Simulation summary

According to DFT-LDA, BaTiO3 (Amm2) has an atomic volume of 12.4 Å³ per atom. When it is measured, the volume is 12.85 Å³/atom (diffraction).
According to MACE-MPA-0+D3(BJ) (machine-learned potential), La2LuAlO6 (C2/m, monoclinic) ([001] axis strained uniaxially by -1.6%) has an atomic volume of 12.5 Å³ per atom.
According to DFT (PBEsol), antifluorite Na2Se (Fm-3m, cubic) ((110) biaxial strain, ε = +2%) has a wavenumber of the lowest-lying optical phonon at the Brillouin zone centre (negative if imaginary) of 144.4 1/cm, a direction-averaged optical dielectric constant of 3.981 and a mean long-wavelength refractive index of 1.995.
According to optB88-vdW, high-pressure delta-V2O5 has an atomic volume of 10.4 Å³ per atom. Experiment gives V2O5 (Pmmn) a volume of 12.65 Å³/atom (diffraction).
At the r²SCAN+rVV10 level, SrPbZr2O6 (Pmm2, orthorhombic) shows a formation enthalpy of -3.19 eV per atom.
According to DFT (PBEsol), Li6CuGa (P-6m2, hexagonal) has a formation enthalpy of -0.07 eV per atom.
At the SCAN level, HfZr2NbO8 (Pmm2) (+1.5% uniaxial strain along [100]) (remark: doubtful) shows a DOS within ~0.4 eV of E_F of 0.254 states/eV per atom.
According to DFT-LDA, Ti4ZnSnN2 (P-6m2, hexagonal) ((0001) biaxial strain, ε = -0.5%) has a DOS within ~0.2 eV of E_F of 0.551 states/eV per atom, a strain energy per atom of 0.859 meV per atom and an average in-plane stress (tensile positive) of -1.500 GPa.
According to r²SCAN+rVV10, Si4CSn3 (Pm, monoclinic) (P = 1 GPa) has a calculated band gap of 0.00 eV.
At the DFT (PBEsol) level, Sn3Ge3Si4 (Imm2, orthorhombic) ((001) biaxial strain, ε = -0.75%) shows an atomic volume of 25.0 Å³ per atom.
At the SCAN level, layered hexagonal AlN ([0001] axis strained uniaxially by -1.2%) shows a calculated minimum direct band gap of 3.924 eV. Experiment gives AlN (F-43m) a smallest direct gap of 5.93 eV (film, spectroscopic ellipsometry).
According to DFT (PBE), PdAg3Co2Sn2 (Pm, monoclinic) has a DOS within ~0.2 eV of E_F of 0.740 states/eV per atom, a spin polarisation of the electronic states near the Fermi level of -48.90 % and a highest spin moment of any atom of 1.559 μB.
At the DFT (PBEsol) level, Ba2TaRuO6 (P4/mmm, tetragonal) ([100] axis strained uniaxially by -1%) shows a total magnetic moment per atom of 0.07 μB/atom.
At the PET-OMAD-S (machine-learned potential) level, spinel Y2CdS4 (Fd-3m, cubic) ((001) biaxial strain, ε = +0.5%) shows a strain energy per atom of 0.259 meV per atom and an average in-plane stress (tensile positive) of 0.349 GPa.
According to r²SCAN+rVV10, GaBiI (P-3m1) (remark: doubtful) has a DOS within ~0.2 eV of E_F of 0.369 states/eV per atom.
According to PBE+U, In2V2O3S3 (C2, monoclinic) (collinear AFM, moments changing sign from one (100) plane to the next) has a highest spin moment of any atom of 1.819 μB.
According to DFT (PBE), B2 CoFe (remark: doubtful) has a DOS within ~0.2 eV of E_F of 0.719 states/eV per atom.
At the DFT (PBE) level, Ta3WC4 (P2/m, monoclinic) shows an atomic volume of 11.0 Å³ per atom.
At the DFT (PBE) level, WS3 (Pm-3m) shows a DOS within ~0.2 eV of E_F of 0.654 states/eV per atom and an average band velocity magnitude at E_F of 5.173 10⁵ m/s.
At the DFT (PBE) level, VN (P63/mmc) shows an atomic volume of 8.7 Å³ per atom. When VN (Fm-3m) is measured, the volume is 8.77 Å³/atom (diffraction).
According to HSE06@PBE, LiInBr2 (P4/mmm, tetragonal) has a calculated minimum direct band gap of 2.141 eV.
According to r2SCAN meta-GGA, Sr3HfTi2O9 (P4/mmm, tetragonal) ([001] axis strained uniaxially by -1.2%) has a unit-cell parameter a of 4.004 Å, a cell parameter along the c axis of 11.75 Å, a D_calc of 6.003 g cm⁻³, an avg. NN distance r_NN of 2.121 Å, a shortest O–neighbor distance in the first coordination shell of 1.901 Å and a longest O–X distance (X = first-shell neighbor) of 2.056 Å.
At the MACE-MPA-0 (machine-learned potential) level, Co2RhNiP2 (P-62m, hexagonal) ([0001] axis strained uniaxially by -1%) shows an atomic volume of 11.6 Å³ per atom.
According to r2SCAN meta-GGA, Na2H2OTe (Pm, monoclinic) has an average electron effective mass of 0.31 mₑ.
According to CHGNet 0.3.0 (machine-learned potential), Nb2O5 (Pmmn, orthorhombic) (uniaxial ε_[001] = +2%, ε_⊥ = 0) (remark: without LO-TO splitting) has a maximum zone-center phonon frequency (no LO-TO splitting) of 861 1/cm. In experiments on unstrained Nb2O5 (H, P2/m), the highest zone-centre phonon is 995 cm⁻¹ (298 K).
According to DFT (PBE), VPtAuSi3 (Pmc2_1, orthorhombic) has a total magnetic moment per atom of 0.00 μB/atom.
At the r2SCAN meta-GGA level, ZrCo6Ge3Si3 (P-6m2, hexagonal) ([1-100] axis strained uniaxially by +1.6%) shows an atomic volume of 12.4 Å³ per atom.
According to rSCAN, TiTlAlAs2 (P-4m2, tetragonal) has a DOS within ~0.2 eV of E_F of 0.703 states/eV per atom.
According to MACE-MPA-0 (machine-learned potential), InGaScAlO6 (Cm, monoclinic) has an atomic volume of 12.2 Å³ per atom.
According to r2SCAN meta-GGA, Ti3Mo3C2O4 (P-3m1, trigonal) (remark: doubtful: the average over energy may be far from the value at the Fermi level itself, and can even change the other way) has a DOS within ~0.4 eV of E_F of 0.436 states/eV per atom.
According to DFT (PBEsol), LiGeTaO5 (C2/c, monoclinic) (uniaxial ε_[010] = +2.4%, ε_⊥ = 0) has an avg. NN distance r_NN of 1.842 Å, a shortest O–neighbor distance in the first coordination shell of 1.760 Å and a longest O–X distance (X = first-shell neighbor) of 2.016 Å.
At the r²SCAN+D3(BJ) level, As (Pm-3m) shows an atomic volume of 19.4 Å³ per atom. In the lab, As (R-3m) shows a volume of 21.33 Å³/atom (78 K, diffraction).